ZrSiO4(100) slab (space group No. 119), 3.7 Å thick layer by HSE06@PBE -> computed lowest direct band-gap energy E_dir 5.835 eV
Si3C2Ge (space group No. 4), neutral Ge on the Si site (site 2 of 3), 24-site supercell by r2SCAN -> maximum host-atom displacement 0.083 angstrom
Sn2MgGeO4 (space group No. 6), two-dimensional crystal, 1 ML by r2SCAN+rVV10 -> hole effective mass (harmonic mean over directions) 4.571 m_e
HfGeO4 (space group Cmmm), (100) surface, 13.2 Å film by PW91 -> ionisation energy 7.79 eV
ZrNb (space group P21/m) by PBEsol -> average volume per atom 19.6 Å^3/atom
Bi2Sb2Se3Te3 (space group No. 6), two-dimensional crystal, 1 ML by PET-MAD-S 1.6+D3(BJ) (machine-learned potential) -> formation energy -0.21 eV per atom
Ge2COS (space group No. 9) by LAK -> computed band gap 2.04 eV
SnPbTe2(11-20) slab (space group No. 166), 6.7 Å thick layer by LDA -> mean nearest-neighbour distance 3.065 angstrom, slab thickness d between the centres of the outermost atoms 4.298 angstrom, closest atom–atom distance 3.042 angstrom
TiZrSnSiO8 (space group P-1) by rigid-ion Morse (force field) -> bulk elastic modulus 252 GPa
Nb2PdS3Se3 (space group No. 8) by r2SCAN+D3(BJ) -> electronic density of states near the Fermi level (within about 0.2 eV) 0.152 states/eV per atom
monoclinic InSe, two-dimensional crystal, number of layers: 2 by HSE06@PBE -> computed band gap 2.10 eV; vs experiment: InSe (gamma, layered, R3m): optical gap = 1.9 eV (few layers, 2 layers, photoluminescence)
BiAsSb2S6 (space group Cm) by rVV10 -> bulk elastic modulus 25 GPa
MoTiP2(010) slab (space group No. 44), 6.6 Å thick layer by PBE -> electronic density of states near the Fermi level (within about 0.2 eV) 0.750 states/eV per atom
AlIn2N3, slab cut parallel to the (100) plane, approximately 10 Å thick, indexed in the unit cell of the ordered structure by revTPSS -> ionisation energy 5.14 eV
AgIn, (100) film, about 12 Å thick ({101} on the underlying tetragonal axes), with Al for the outermost In by PBE (remark: doubtful) -> electronic density of states near the Fermi level (within about 0.2 eV) 0.377 states/eV per atom
WMoS2O2, sheet by TPSS (remark: doubtful: it includes the strain energy of another functional's geometry) -> formation energy -1.34 eV per atom
Heusler FeCo2Ge (space group Fm-3m), (110) surface, 6.1 Å film by PET-OMat-S (machine-learned potential) -> γ_surf 1.61 J/m²
Nb2Ti2CN3 (space group No. 47), vanadium atom occupying a Ti lattice site (next to 6 N), 1 out of 8 by PET-OMat-S (machine-learned potential) -> energy of substitution 1.64 eV
TiHfO4(001) slab (space group No. 13), 10.2 Å thick layer by PET-MAD-S 1.6 (machine-learned potential) -> γ_surf 1.31 J/m²
Al2GaInSe6 (space group No. 146) by MACE-MPA-0 (machine-learned potential) -> average volume per atom 22.6 Å^3/atom
NbZr2Hf2N5 (space group No. 160), Ti atom occupying a Zr lattice site (site 2 of 2), 16.7% Ti doping by PBE -> lattice constant a 3.202 angstrom, unit cell dimension c 39.08 angstrom, average distance from the dopant site to its 6 nearest neighbors 2.241 angstrom, change in cell volume per atom -1.255 %
rocksalt BaS(001) slab (space group No. 225), 19.3 Å thick layer by PET-MAD-S 1.6 (machine-learned potential) -> γ_surf 0.38 J/m²
ZrNCl (space group R-3m), sheet, 2 layers by PBEsol -> CBM depth below vacuum 4.82 eV
Mo2AlKO8(10-10) slab (space group No. 164), 9.7 Å thick layer by r2SCAN -> ionisation energy 6.54 eV